Calculated properties

orthorhombic CaBiO<sub>2</sub>I [No. 65]
functional: r2SCAN+rVV10
calculated E<sub>gap</sub>: 2.9 eV

Mg7Pd [C2/m]
functional: r²SCAN
density: 2.82 g/cm3
formation energy with respect to competing phases: 36 meV/atom
cohesive energy E<sub>c</sub>: 2.19 eV per atom
total DOS at the Fermi energy: 0.27 per eV per atom

TlAlCrF7 [P-1]
functional: r2SCAN+rVV10
V/N: 13 Å³/atom

HfCoSi [Pnma]
functional: r²SCAN
maximum atomic magnetic moment μ<sub>max</sub>: 0.80 μB
spontaneous magnetization: 0.22 T
absolute value of the spin polarization at E<sub>F</sub>: 16 %
energetic preference for ferromagnetism over the lowest-lying alternative ordering: 17 meV per magnetic atom

tetragonal Rb<sub>2</sub>CdCl<sub>4</sub> [No. 139]
functional: r²SCAN
ΔH<sub>f</sub>: -1.9 eV per atom

orthorhombic K<sub>2</sub>C<sub>2</sub>O<sub>4</sub> [No. 55]
functional: r²SCAN
density: 2.43 g/cm3
cohesive energy E<sub>c</sub>: 5.22 eV per atom

orthorhombic Co<sub>2</sub>SnSe<sub>4</sub> [No. 31]
functional: r²SCAN
V/N: 25 Å³/atom

CsAu [P42/nmc]
functional: r²SCAN
V/N: 40 Å³/atom
measured: CsAu (Pm-3m): volume = 38.60 Å³/atom (293 K, diffraction)